First-principles data

| compound | space group | theory | result | lab value |
|---|---|---|---|---|
| SrRhF7 | P-1 | r2SCAN meta-GGA | density 4.11 g/cm³; energy above competing phases -21 meV/atom; cohesive energy 3.97 eV/atom | - |
| Sc₃In | Pmmn, #59 | r2SCAN meta-GGA | energy of formation -0.34 eV per atom | - |
| PaIrSe4 | P2/m | r2SCAN meta-GGA | volume 25.8 Å³ per atom | - |
| BaZrN₂ | P4/nmm, #129 | HSE06 hybrid DFT | theoretical band gap 2.07 eV | band gap 1.97 eV (polycrystal, optical absorption edge) |